r2SCAN meta-GGA run on V2PtC (space group P63/mmc), (10-12) surface finished: surface energy σ = 2.45 J/m2
r2SCAN meta-GGA run on Hf2O (space group P-31m, no. 162) finished: density ρ = 13.60 g/cm³, decomposition energy (negative if stable) = 24 meV atom⁻¹, crystal binding energy relative to isolated atoms = 7.15 eV atom⁻¹, D(E_F) = 0.23 per eV per atom
Boltzmann equation in the hybrid HSE06 run on MgCd2ZnSe4 (space group I-4, no. 82) finished: coherence (tunnelling) conductivity normalised to total κ_L at 300 K (HSE06 + BTE) = 1.40 %, HSE06 Boltzmann-transport lattice thermal conductivity anisotropy (highest/lowest direction) at 300 K = 1.11, phonon thermal conductivity κ_ph in the direction where it is lowest, from the Boltzmann equation with HSE06 at 300 K = 5.65 W/m·K, mean ratio of phonon linewidth to phonon frequency at 300 K from the Boltzmann equation with HSE06 force constants = 1.20 %, κ_l,avg (HSE06, T = 300 K) = 6.07 W/m·K
DD-r²SCANH run on Mg3Si4O10(O2) (space group Cc, no. 9) finished: DD-r2SCANH minimum direct gap minus fundamental gap = 0.00 eV
Slack's formula on r²SCAN+rVV10's elastic constants run on spinel HgAl2S4 finished: lattice thermal conductivity at 300 K from the Slack model = 2.39 W/m·K
phonons at Γ and the response to a field (r²SCAN) run on AgCd2AlTe4 (space group I-42m, no. 121), temperature: 300, bands: hse06, carriers: electrons, doping: 19 finished: DC dielectric constant specified in the AMSET settings = 10.3, effective POP energy = 20 meV
r2SCAN meta-GGA run on LaCuSb2 (space group P4/nmm) finished: G = 28 GPa, Young's modulus = 74 GPa
r2SCAN meta-GGA run on AlSiCN (space group P3m1, no. 156) finished: formation energy per atom = -0.93 eV atom⁻¹
r2SCAN meta-GGA run on tetragonal perovskite strontium hafnate finished: formation energy per atom = -3.65 eV atom⁻¹ [observed: SrHfO3 (Pnma): formation enthalpy -1784 kJ/mol (298 K, Kubaschewski's thermochemical tables)]
r²SCANh run on Bi12ZrO20 sillenite finished: formation energy per atom = -1.45 eV atom⁻¹
an index that was given by hand run on Pb2MgWO6 (space group Fm-3m), gap: HSE06, wavelength: 450, height: 90 (remark: with an index that was given by hand) finished: minimum center-to-center spacing of two waveguides at a wavelength of 450 nm = 463 nm, largest principal refractive index at 450 nm = 2.75
r2SCAN meta-GGA run on Ni3Se8 (space group R-3, no. 148) finished: G = 41 GPa, Young's modulus = 100 GPa
r2SCAN meta-GGA run on In2MoO6 (space group P4_2/mnm, no. 136), (110) face finished: surface energy σ = 0.82 J/m2
AMSET, without screening, in r²SCAN with spin-orbit coupling run on sulvanite-type Cu3VTe4 (space group P-43m), temperature: 600, carriers: electrons, doping: 19 finished: μ_n at 600 K from AMSET = 10 cm² V⁻¹ s⁻¹, AMSET-predicted Seebeck coefficient α at 600 K for 10¹⁹ cm⁻³ electron doping = -620 μV/K, AMSET power factor at 600 K and optimal electron doping = 37.5 μW/(cm K²)
a fit to the RPA's screening (on r²SCAN's bands) run on CdAlSbSe (space group I212121) finished: range-separation parameter μ = 1.14 Å⁻¹
r2SCAN meta-GGA run on AgRuO4 (space group I41/a), (112) surface finished: work function φ = 5.93 eV
Meep, on r²SCAN+U with the gap of HSE06 run on NdCu3Fe4O12 (space group Im-3, no. 204), gap: HSE06, wavelength: 248, period: 100, width: 30, height: 100 finished: wire-grid polarizer extinction ratio at 248 nm = 29.4 dB, WGP transmittance at 248 nm = 54 %
isotropic Eliashberg theory in r²SCAN run on cubic dititanium carbide finished: T_c (iso. Eliashberg, r2SCAN) = 0.0 K
r²SCAN+rVV10 run on Ag2HgGeS4 (space group I-4, no. 82) finished: formation energy per atom = -0.28 eV atom⁻¹
r²SCAN+U, at 300 K with vibrations run on cobalt manganite (space group I4_1/amd, no. 141) finished: vibrationally corrected r²SCAN+U equilibrium volume at 300 K = 11.01 A^3/atom
r2SCAN meta-GGA run on Zr6MnZn5 (space group P4/mmm), (101) surface finished: work function φ = 3.89 eV
r²SCAN+rVV10 run on InSnSb (space group Pnma) finished: mean atomic volume = 27.6 A^3/atom
r2SCAN meta-GGA run on sodium triniobate (space group P2_1/c, no. 14) finished: lattice contribution to the thermal conductivity along a at 300 K (Boltzmann transport, r2SCAN functional) = 2.72 W/m·K, lattice thermal conductivity along the b axis at 300 K (BTE, r2SCAN) = 4.19 W/m·K, c-axis lattice thermal conductivity at 300 K from the Boltzmann transport equation with r2SCAN = 2.42 W/m·K, phonon mean free path at 50% cumulative lattice thermal conductivity at 300 K (BTE, r2SCAN) = 27.1 nm, isotropic average of the lattice thermal conductivity tensor at 300 K without isotopic disorder (phonon Boltzmann equation, r2SCAN meta-GGA) = 3.08 W/m·K, fractional four-phonon contribution to the inverse lifetime of heat-carrying phonons at 300 K from Boltzmann transport theory at the r2SCAN level = 4.9 %
r2SCAN meta-GGA run on CuTaS3 (space group Pnma, no. 62) finished: density ρ = 5.69 g/cm³, decomposition energy (negative if stable) = -43 meV atom⁻¹, crystal binding energy relative to isolated atoms = 5.04 eV atom⁻¹
r2SCAN meta-GGA run on Sr5Rh6O18 (space group Im-3), (100) surface (remark: perhaps lowered by a distortion) finished: surface energy σ = 0.89 J/m2
r2SCAN meta-GGA run on SrMg3GeN4 (space group Cm, no. 8) finished: density ρ = 4.07 g/cm³, decomposition energy (negative if stable) = 66 meV atom⁻¹, crystal binding energy relative to isolated atoms = 4.16 eV atom⁻¹
strained cells' levels (r²SCAN, without spin-orbit coupling) run on ordered Cd0.2Zn0.8Te (space group P3m1, no. 156) finished: hole deformation potential Ξ_h = 3.1 eV
HSE06 hybrid DFT run on ordered Mg0.2Hg0.8Te (space group I-4m2, no. 119) finished: computed min. direct gap = 0.49 eV
DD-RSH-CAM with spin-orbit coupling run on orthorhombic silicon diarsenide (space group Pbam, no. 55) finished: computed bandgap energy = 1.52 eV
r2SCAN meta-GGA run on C15 TaV2 (space group Fd-3m, no. 227), (311) face finished: work function φ = 4.05 eV
Meep, on r²SCAN+U with the gap of HSE06 run on nickel sulfate (space group Cmcm, no. 63) finished: wire-grid polarizer extinction ratio at 193 nm = 7.6 dB, WGP transmittance at 193 nm = 58 %
HSE06 hybrid DFT run on monoclinic InVO4 (space group C2/m) finished: formation energy per atom = -2.11 eV atom⁻¹